First-principles data

Ag₂ZnGeTe₄ (I4̄2m) by PET-MAD-S 1.6 (machine-learned potential) => formation energy -0.2 eV/atom
TaInS₂ (P6̄m2), +2.4% uniaxial strain along [0001] by PBEsol (remark: doubtful: two programs disagree under PBEsol) => ρ_ab (phonon-limited, 300 K) 32.84 μΩ cm, electron-phonon interaction constant lambda 0.462
epsilon-TiO, -2.4% biaxial strain in the (10-10) plane, other dimensions held by PBEsol => density of states within about 0.2 eV of the Fermi energy 0.133 states/eV per atom, E_strained − E_unstrained 21.98 meV atom⁻¹, ⟨σ_∥⟩ (tension positive) -15.40 GPa
Rb₂ZnCl₂Br₂ (I4/mmm) by r2SCAN => formation energy -1.8 eV/atom
zinc-blende SiGe (F4̄3m), +2.4% biaxial strain in the (110) plane, other dimensions held by PET-MAD-S 1.6 (machine-learned potential) => lowest zone-center optical phonon frequency (negative if imaginary) 386.6 cm^-1
Hf₂ZrS₂Se₄ (C2/m), -1% biaxial strain in the (001) plane by r²SCAN+D3(BJ) => volume 24 Å³/atom
SrPdSb (Cmcm) by r2SCAN => volume 27 Å³/atom
CuBS2 (I-42d) by HISS => calculated minimum direct band gap 3.234 eV; vs expt.: band gap 3.61 eV (powder, UV-Vis diffuse reflectance)